With r²SCAN, we obtain for MnFeCo2Al3 [I4mm] a largest atomic moment of 2.88 μB, a magnetisation of 0.00 T, a size of the spin polarisation at Fermi level of 0.00 % and a lead of parallel spins over the best other order of -20.8 meV per magnetic atom.
Calculations on CrF2 [P21/c] with r2SCAN+U yield a largest atomic moment of 3.12 μB, a magnetisation of 1.19 T and a lead of parallel spins over the best other order of 2.3 meV per magnetic atom. Measurements on it find an ordered moment of 3.96 μB (for Cr, 4.2 K).
With r²SCAN, we obtain for CoZnGa [Pmmm] a largest atomic moment of 1.05 μB, a magnetisation of 0.00 T, a size of the spin polarisation at Fermi level of 0.00 % and a lead of parallel spins over the best other order of -36.2 meV per magnetic atom.
Calculations on KFeCrV2O8(OH) [P2_1/m] with r²SCAN yield a largest atomic moment of 3.79 μB, a magnetisation of 0.00 T and a lead of parallel spins over the best other order of -26.1 meV per magnetic atom.
Calculations on La2CoTiS5 [P2_1/c] with r2SCAN+rVV10 yield a largest atomic moment of 1.72 μB and a magnetisation of 0.00 T.
Calculations on BiCrGeO5 [P2_1/c] with r2SCAN+U+rVV10 (remark: the magnetic order is undecided) yield a largest atomic moment of 2.42 μB, a magnetisation of 0.38 T and a lead of parallel spins over the best other order of 0.0 meV per magnetic atom.
With r2SCAN+rVV10, we obtain for BiRuO4 [P2_1] a largest atomic moment of 1.28 μB, a magnetisation of 0.00 T and a lead of parallel spins over the best other order of -92.1 meV per magnetic atom.
Calculations on V2Cr4Ga3N3 [I4mm] with r²SCAN yield a largest atomic moment of 3.36 μB, a magnetisation of 0.00 T and a size of the spin polarisation at Fermi level of 0.00 %.
Calculations on Fe4Co4Si3 [I-4m2] with r²SCAN yield a largest atomic moment of 2.94 μB, a magnetisation of 1.30 T, a size of the spin polarisation at Fermi level of 93 % and a lead of parallel spins over the best other order of 31 meV per magnetic atom.
With r²SCAN, we obtain for dicobalt nitride [Pn-3m] a largest atomic moment of 1.68 μB, a magnetisation of 0.00 T, a size of the spin polarisation at Fermi level of 0.00 % and a lead of parallel spins over the best other order of -58 meV per magnetic atom.
Calculations on Co3AsP [P2_1/m] with r2SCAN+rVV10 yield a largest atomic moment of 1.16 μB, a magnetisation of 0.00 T, a size of the spin polarisation at Fermi level of 0.00 % and a lead of parallel spins over the best other order of -8 meV per magnetic atom.
Calculations on CoTiW2S6 [Pbcm] with r2SCAN+rVV10 yield a largest atomic moment of 1.89 μB, a magnetisation of 0.00 T, a size of the spin polarisation at Fermi level of 9 % and a lead of parallel spins over the best other order of -75 meV per magnetic atom.
Calculations on Co2Hf2NbN5 [P2/m] with r²SCAN yield a largest atomic moment of 2.06 μB, a magnetisation of 0.00 T, a size of the spin polarisation at Fermi level of 0.00 % and a lead of parallel spins over the best other order of -43 meV per magnetic atom.
With r²SCAN, we obtain for MnOs4Ga [P-3m1] a largest atomic moment of 3.46 μB, a magnetisation of 0.00 T, a size of the spin polarisation at Fermi level of 0.00 % and a lead of parallel spins over the best other order of -177.7 meV per magnetic atom.
Calculations on Co2TaO6 [P-31m] with r²SCAN yield a largest atomic moment of 0.32 μB, a magnetisation of 0.14 T, a size of the spin polarisation at Fermi level of 100 % and a lead of parallel spins over the best other order of 21 meV per magnetic atom.
With r2SCANh, we obtain for FeF3 [I-4] a largest atomic moment of 3.90 μB, a magnetisation of 0.00 T and a lead of parallel spins over the best other order of -100 meV per magnetic atom. Experiment gives FeF3 (Fd-3m) an ordered moment of 3.32 μB (for Fe, by neutron scattering). Experiment gives FeF3 (R-3c) a saturation magnetisation of 0.004 T (300 K, weak ferromagnetic moment).